We ran r²SCAN on BaZnO2 (space group P3121) and found that its hydrostatic charge constant (dh) is 0.0 pC/N, its largest shear component of the piezoelectric tensor dij is 22.9 pC/N and its maximum thickness-shear electromechanical coupling coefficient k² is 12.6 %.

We ran Boltzmann equation in r2SCAN+U on ilmenite-type NiMnO3 (space group R-3, No. 148) (temperature: 300) (remark: without scattering by spins) and found that its average lattice thermal conductivity at 300 K (r2SCAN+U) is 25.0 W/m·K, its lattice thermal conductivity along the least conductive direction at 300 K (BTE, r2SCAN+U) is 23.16 W/m·K and its lattice thermal conductivity anisotropy κ_max/κ_min at 300 K (r2SCAN+U, BTE) is 1.12.

When Ti5SiSb2 (space group I4/mcm) is calculated with r²SCAN, the E_form is -0.70 eV atom⁻¹.

When CsDySb2Te5 (space group Pnma, No. 62) is calculated with r2SCAN+rVV10, the shear modulus of elasticity is 13 GPa and the modulus of elasticity in tension is 34 GPa.

We ran strained cells' levels (r2SCAN, without spin-orbit coupling) on Cu2HgSiTe2S2 (space group C2) and found that its deformation potential constant for holes is 2.4 eV.

We ran HSE on NaLaSn2(P2Se6)(P2S6) (space group P1, No. 1) and found that its computed smallest direct band-gap energy Eg,dir is 2.70 eV and its bandgap calculated with spin–orbit coupling (SOC) is 2.56 eV.

When AuAlO2 (space group R-3m) (temperature: 300) is calculated with r²SCAN, the largest principal value of the r2SCAN BTE lattice thermal conductivity tensor at 300 K is 40.59 W/m·K, the κL (avg., isotopically pure, 300 K, r2SCAN-BTE) is 38.88 W/m·K, the four-phonon scattering rate of heat-carrying phonons normalized to their total rate at 300 K (Boltzmann equation, r2SCAN functional) is 12.0 %, the phonon MFP at 50% of cumulative κL at 300 K from the Boltzmann transport equation with r2SCAN is 47.5 nm, the a-axis lattice thermal conductivity at 300 K (r2SCAN, phonon BTE) is 40.59 W/m·K and the lattice thermal conductivity along the b axis at 300 K (BTE, r2SCAN) is 40.59 W/m·K.

We ran HSE06+D3 on AgZnAuSiTe4 (space group I-4, No. 82) and found that its total magnetic moment per atom is 0.00 μB per atom.

We ran r2SCAN+D4 on MoO2 (space group P63/mmc) (temperature: 300) and found that its c-axis lattice thermal conductivity at 300 K from the Boltzmann transport equation with r2SCAN is 2.99 W/m·K.

We ran r²SCAN on RuAl3 (space group I4/mmm, No. 139) and found that its D_calc is 5.34 g cm⁻³, its ΔE vs. competing phases is 128 meV/atom, its cohesive energy of the solid is 4.74 eV atom⁻¹ and its N(EF) is 0.33 per eV per atom.

We ran phonons alone in PBEsol, at 300 K on MgZr2H6 (space group P-3m1) and found that its electron MFP at 300 K is 11.2 nm.

We ran r²SCAN on La2AcPo3 (space group P-3m1, No. 164) and found that its bandwidth of hyperbolic dispersion is 0.00 eV, its chroma C* is 22, its lightness L* is 44, its a* (redness/greenness) is 21, its colour coordinate b* is -6 and its lowest principal plasma energy is 4.37 eV.

We ran anisotropic Eliashberg theory in PBEsol on EuGe2-type barium disilicide and found that its anisotropic Eliashberg Tc is 0.3 K. When it is measured, the superconducting temperature is 6.8 K (at the onset, from the electrical resistivity).

When ZrNiSn (zirconium nickel tin) (space group F-43m, No. 216) (temperature: 300) is calculated with Boltzmann equation in PET-MAD, on a structure that the potential relaxed and DFT didn't, the off-diagonal fraction κOD/κL at 300 K (phonon Boltzmann transport, MLFF) is 0.90 %, the proportion of heat-carrying phonon scattering due to 4-phonon interactions at 300 K (Peierls-Boltzmann equation, machine-learning force field) is 3.9 %, the phonon mean free path at 50% cumulative lattice thermal conductivity at 300 K (BTE, machine-learning potential) is 36.5 nm, the a-axis lattice thermal conductivity at 300 K (BTE, machine-learned potential) is 14.44 W/m·K, the lattice thermal conductivity along the b axis at 300 K from the Boltzmann transport equation with a machine-learning potential is 14.44 W/m·K and the phonon thermal conductivity along the c axis at 300 K from the BTE with an ML potential is 14.44 W/m·K. Experimentally, it has a thermal conductivity of 9 W/(m K) (MgAgAs type, 298 K, approximate value).

We ran r2SCAN+rVV10 on the GaSCl (010) surface (space group Pnnm, No. 58) and found that its surface formation energy is 0.10 J/m².

When 15R-ZnS (space group R3m) is calculated with HSE, the computed band-gap energy is 3.34 eV. When ZnS (zincblende, F-43m) is measured, the band gap is 3.66 eV (300 K).

We ran r2SCAN+DMFT at 600 K with a fixed double counting on Co5CdIn10 (space group P2/m) and found that its change in resistivity ρ on lowering the assumed scattering rate from Γ to Γ/10 is 50 %.

When CrRu3B8 (space group Pmm2, No. 25) is calculated with GGA-PBEsol, the mean atomic volume is 8.6 Å3/atom.

We ran HSE on SrPt2As2 (space group P21/c, No. 14) and found that its computed band-gap energy is 0.62 eV. As measured, SrPt2As2 (CaBe2Ge2 type, P4/nmm) has a band gap of 0 eV (a metal, no gap).

We ran r²SCAN on V2ReMn (space group P4/mmm, No. 123) and found that its total magnetic moment per atom is 0.08 μB per atom.

We ran r2SCAN+rVV10 on Al2(CN2)3 (space group R-3c, No. 167) and found that its volume-normalized sum of IR mode intensities from 1800 to 2500 cm⁻¹ is 63.75 km/mol per Å³.

When Rb2Tl2HgMn5Te8 (space group P21212) is calculated with r2SCAN+rVV10, the D_calc is 5.96 g cm⁻³, the ΔE vs. competing phases is 13 meV/atom and the cohesive energy of the solid is 3.12 eV atom⁻¹.

We ran Boltzmann equation in the hybrid HSE06 on monoclinic GaAlO3 and found that its off-diagonal share of the lattice thermal conductivity at 300 K in an HSE06 BTE calculation is 1.12 %, its anisotropy factor κ_lat(max)/κ_lat(min) at T = 300 K from the BTE with the HSE06 hybrid functional is 1.86, its smallest principal value of the HSE06 BTE lattice thermal conductivity tensor at 300 K is 18.98 W/m·K, its avg. phonon linewidth/frequency (300 K, BTE, HSE06) is 0.95 % and its directionally averaged HSE06 κL at 300 K is 25.6 W/m·K.

We ran r²SCAN on MgTiF6 (magnesium hexafluorotitanate) (space group R-3, No. 148) and found that its mean atomic volume is 13.2 Å3/atom.

When the Mg2SnGeSb4 (211) surface (space group I-4, No. 82) is calculated with r²SCAN, the surface formation energy is 0.56 J/m².

We ran the Bethe-Salpeter equation for an X-ray absorption spectrum (on r2SCAN's bands) on (O2)NbF6 (space group Immm, No. 71) and found that its BSE absorption cross-section at the first O K-edge peak is 6.02 Mb.

When MgInTeI (space group R3m, No. 160) is calculated with r2SCAN+rVV10, the E_form is -0.70 eV atom⁻¹.

We ran HSE on MgSiTeO6 (space group P42nm) and found that its computed smallest direct band-gap energy Eg,dir is 3.61 eV and its bandgap calculated with spin–orbit coupling (SOC) is 3.62 eV.

When YSc6Se8 (space group Fm-3m) is calculated with GGA-PBEsol, the D_calc is 5.24 g cm⁻³, the ΔE vs. competing phases is 21 meV/atom and the N(EF) is 0.45 per eV per atom.

We ran HSE on SrCr2O4 (space group Pnma) and found that its computed smallest direct band-gap energy Eg,dir is 4.51 eV, its D_calc is 5.59 g cm⁻³ and its ΔE vs. competing phases is 65 meV/atom.

When MgPtO3 (space group R-3, No. 148) is calculated with r²SCAN, the total magnetic moment per atom is 0.00 μB per atom.

We ran a symmetry test for piezoelectricity on Ga2MoO6 (space group P42/mnm, No. 136) and found that its maximum energy harvesting figure of merit e31,f²/ε is 0.0 GPa, its hydrostatic charge constant (dh) is 0.0 pC/N, its largest shear component of the piezoelectric tensor dij is 0.0 pC/N and its maximum thickness-shear electromechanical coupling coefficient k² is 0.0 %.